Crystal; Symmetry; System; Method; V/N [Å³/atom]; experimental value
beta-AgMgSb; -; -; PET-OMat-S (machine-learned potential); 23; AgMgSb (I-4c2): volume 22.27 Å³/atom (diffraction)
Al4PAs2Sb; Amm2, #38; -; PET-MAD-S 1.6+D3(BJ) (machine-learned potential); 24; -
Mo3Pt; Pm-3m, #221; -; SCAN; 15; Mo3Pt (Pm-3n): volume 15.50 Å³/atom (diffraction)
Ti4PtNi3Si4; Pm, #6; biaxially strained by -2.4% in the (001) plane; CHGNet 0.3.0 (machine-learned potential); 14; -